Simulation summary

PdIn (space group #63) by r²SCAN -> density 9.035 g/cm³, mean distance to the nearest neighbour 2.746 Å, lattice constant a 4.102 Å, lattice constant b 7.050 Å, lattice constant c 5.624 Å, mean distance from the In site to its 6 nearest neighbours 2.746 Å
BaRu2SiP (space group I4mm) by BLYP (remark: doubtful: it includes the strain energy of another functional's geometry) -> formation energy -0.72 eV per atom
C6H6F8O6 (space group C2/c), at 3 GPa by PET-OMat-S+D3(BJ) (machine-learned potential) -> volume 9.2 Å³ per atom [expt.: C6H6F8O6 (C2/c) at ambient pressure: volume = 11.06 Å³/atom (293 K, diffraction)]
Eu2Zn7Al (space group #115) by r²SCAN -> net magnetic moment 1.41 μB per atom
CoIr3 (space group #221), (001) plane strained biaxially by -2.4% by PET-OMAD-S (machine-learned potential) -> energy relative to the unstrained cell 33.50 meV/atom, mean in-plane stress, positive in tension -17.64 GPa
Fe7Sn7F34 (space group #12), lattice parameters set to Fe7Pb7F34 values by HSE06 -> largest spin moment on one atom 4.219 μB
LaAlHfO5 (space group #15) by r²SCAN -> volume 13.1 Å³ per atom
Co7Sn (space group Fm-3m) by r²SCAN (remark: doubtful) -> density of states within about 0.2 eV of the Fermi level 0.655 states/eV per atom
Mn2Zr2CGe2 (space group #139) by PBEsol -> lowest optical phonon at the zone centre (negative if imaginary) 113.8 cm⁻¹
BaCaAl4Se4Te4 (space group #21) by HSE06 -> theoretical band gap 2.87 eV
CdHg3STe3 (space group #38), (001) plane strained biaxially by +2% by r²SCAN -> energy relative to the unstrained cell 2.703 meV/atom, mean in-plane stress, positive in tension 0.671 GPa
FeGaI6 (space group #8) by r²SCAN -> net magnetic moment 0.62 μB per atom
MnCuCo4Sn2 (space group #123) by HSE06 (remark: doubtful: the cell isn't fully relaxed) -> theoretical band gap 0.00 eV
Mn2Ni4PtPd (space group #47) by HISS -> volume 13.9 Å³ per atom
Pt7Ni (space group #225), spin-paired calculation by HSE06 -> theoretical band gap 0.00 eV
Fe2Ni9Cu (space group #123) by PBEsol+SOC -> net magnetic moment 0.90 μB per atom
Nb2WSe6 (space group C2/m) by r2SCAN+D3(BJ) -> formation energy -0.79 eV per atom
selenium dioxide (SeO2) (space group #19), +2.4% [100]/[001] shear strain by HSE06+D3 -> mean distance to the nearest neighbour 1.669 Å, shortest distance from O to its first shell of neighbours 1.613 Å, longest distance from O to its first shell of neighbours 1.842 Å
Sr2Bi2O2Se3 (space group #12), (001) plane strained biaxially by +1.5% by HSE06 -> theoretical smallest direct gap 1.754 eV, energy relative to the unstrained cell 3.320 meV/atom, mean in-plane stress, positive in tension 1.257 GPa
GaB4As3PSb (space group #1), P = 6 GPa by PBEsol -> theoretical band gap 0.76 eV
MnSnSe4 (space group #10), up-down-up-down spin configuration by r2SCAN+rVV10 -> theoretical band gap 0.00 eV
Mn3Fe2Ni2 (space group Imm2), at 10 GPa by MACE-MPA-0 (machine-learned potential) -> volume 10.6 Å³ per atom
RuCo3Pt2Ni2 (space group #115), P = 4 GPa by HISS -> theoretical band gap 0.00 eV
CdGe3Se2Te2 (space group #160) by r²SCAN -> volume 25.7 Å³ per atom
In2Al3P3S3 (space group #25) by LDA -> theoretical band gap 1.21 eV
RbLiSiF6 (space group P312) by r²SCAN (remark: doubtful) -> hole mass (harmonic mean over directions) 7.656 m_e
Ti2Nb2CrN5 (space group R-3m), R-3m order with 43% unlike pairs by r²SCAN (remark: doubtful) -> formation energy -1.39 eV per atom
zirconium germanate (ZrGeO4) (space group #141) by r²SCAN -> elastic constant C33 441.8 GPa, elastic constant C44 90.72 GPa, Poisson's ratio (Hill average) 0.316, longitudinal speed of sound in a polycrystal 7.870 km/s, transverse speed of sound in a polycrystal 4.085 km/s, elastic Debye temperature 598.1 K
strontium nitride hydride (Sr2NH) (space group #227), lattice parameters set to Sr2NF values by PBEsol -> mean electron effective mass 0.61 electron masses
Sn3Si3C4Ge2 (space group #8) by MACE-MPA-0 (machine-learned potential) -> lowest optical phonon at the zone centre (negative if imaginary) 72.47 cm⁻¹
AlMoN2 (space group P-3m1), on the lattice of CrMoN2 by r²SCAN -> theoretical band gap 0.00 eV
Rb2CaPbBr6 (space group #225) by vdW-DF-cx (remark: doubtful: it includes the strain energy of another functional's geometry) -> formation energy -1.94 eV per atom